DFT results

Crystal & Space group & Method & Remark & Volume [Å³/atom] & observed \\
\hline
ordered LaAl$_{0.25}$In$_{0.75}$O & I4mm & N12 & - & 22.8 & - \\
CrCo3 & P63/mmc & MACE-MPA-0 (machine-learned potential) & - & 10.7 & - \\
Nb$_3$W$_3$Al$_2$ & R32 & PET-OMAD-S (machine-learned potential) & - & 16.1 & - \\
PtCu$_2$Ag$_3$ & Cm & EAM (force field) & doubtful: it relaxed to a cell whose proportions differ from the given one's by over 8% & 14.9 & - \\
NaGaPH & Cmc2$_1$ & DFT-r2SCAN & - & 17.0 & - \\
MgCdZnSe$_3$ & P6$_3$mc & DFT-PBEsol & - & 25.5 & - \\
ordered In$_{0.75}$Ga$_{0.25}$P$_{0.75}$Sb$_{0.25}$ & Amm2 & DFT-HSE06 & - & 26.4 & - \\
V5W3Pd4 & I4mm & DFT-HSE06 & - & 14.4 & - \\
Mo$_2$W$_6$Cr & Immm & r2SCAN+rVV10 & - & 15.3 & - \\
Sr$_3$NiAg & C2/m & DFT-PBEsol & - & 33.3 & - \\
Sc4SbTe3S & Cm & DFT-HSE06 & - & 25.8 & - \\
Mg$_3$PtAl$_3$Ge$_2$ & P$\bar{6}$2m & r2SCAN+SOC & - & 17.5 & - \\
La4Co2Si3Ge & Cm & DFT-r2SCAN & - & 22.5 & - \\
Mn$_6$Co$_5$Ge & Cmmm & PET-OMat-S (machine-learned potential) & - & 12.2 & - \\
Fr2TaCl6 & Fm-3m & DFT-r2SCAN & - & 32.6 & - \\
CoNiAs & P$\bar{6}$2m & DFT-r2SCAN & - & 11.9 & - \\
Cu2CdGeTe4 & C2 & DFT-PBEsol & - & 28.2 & - \\
Mg2Zn3SSe4 & Cm & PET-OMat-S (machine-learned potential) & - & 24.2 & - \\
Ir & P6$_3$/mmc & DFT-PBEsol & - & 14.1 & Ir (Fm-3m): volume 14.15 Å³/atom (diffraction) \\
Al$_3$N$_2$As & Cmc2$_1$ & DFT-HSE06 & - & 13.4 & - \\
Mg2Cd3S4Se & R3m & DFT-HSE06 & - & 25.0 & - \\
FeCoPt$_6$Cu$_8$ & P$\bar{1}$ & EAM (force field) & - & 12.4 & - \\
Na2ScSbS4 & P2/m & PET-OMat-S+D3(BJ) (machine-learned potential) & - & 20.8 & - \\
YLuCl6 & Fm-3m & DFT-r2SCAN & - & 35.4 & - \\
Ca2ScIn3O8 & Cm & SevenNet-0 (machine-learned potential) & - & 12.9 & - \\
ordered Al$_{0.125}$In$_{0.125}$Ga$_{0.75}$As$_{0.25}$Sb$_{0.75}$ & Cm & DFT-r2SCAN & - & 28.2 & - \\
Ti$_2$AlN MAX phase & - & DFT-PBEsol & - & 12.9 & - \\
ordered Ba$_{0.25}$Sr$_{0.25}$Ca$_{0.5}$Te$_2$ & P422 & PET-MAD-S 1.6 (machine-learned potential) & - & 34.3 & - \\
Pt$_5$Ag$_3$ & Amm2 & EAM (force field) & - & 15.2 & - \\
InSnGaTe$_3$ & Fmm2 & DFT (LDA) & - & 27.9 & - \\
MgCuAs & P6$_3$mc & DFT-r2SCAN & - & 16.3 & MgCuAs (P4/nmm): volume 16.31 Å³/atom (diffraction) \\
Pd$_4$Au$_3$ & C2/m & DFT-PBEsol & - & 15.5 & - \\